K<sub>2</sub>PdSe<sub>10</sub> (No. 55)
functional: r²SCANh
unit-cell parameter a: 8.496 angstrom
b: 16.749 angstrom
c: 11.128 angstrom

NaClO3 (P213)
functional: r²SCAN+D3
static dielectric constant ε<sub>0</sub>: 5
measured: static permittivity 5.28 (298 K, at 1 kHz)

MgCr2O4 (Cmcm)
functional: rev-vdW-DF2
unit-cell parameter a: 2.808 angstrom
b: 9.561 angstrom
c: 9.718 angstrom
measured: a = 2.851, b = 9.489, c = 9.679 Å (powder, X-ray diffraction, on the paper's own axes)

Y2C electride (R-3m)
functional: BEEF-vdW
magnetic moment: 0.1 μ_B/atom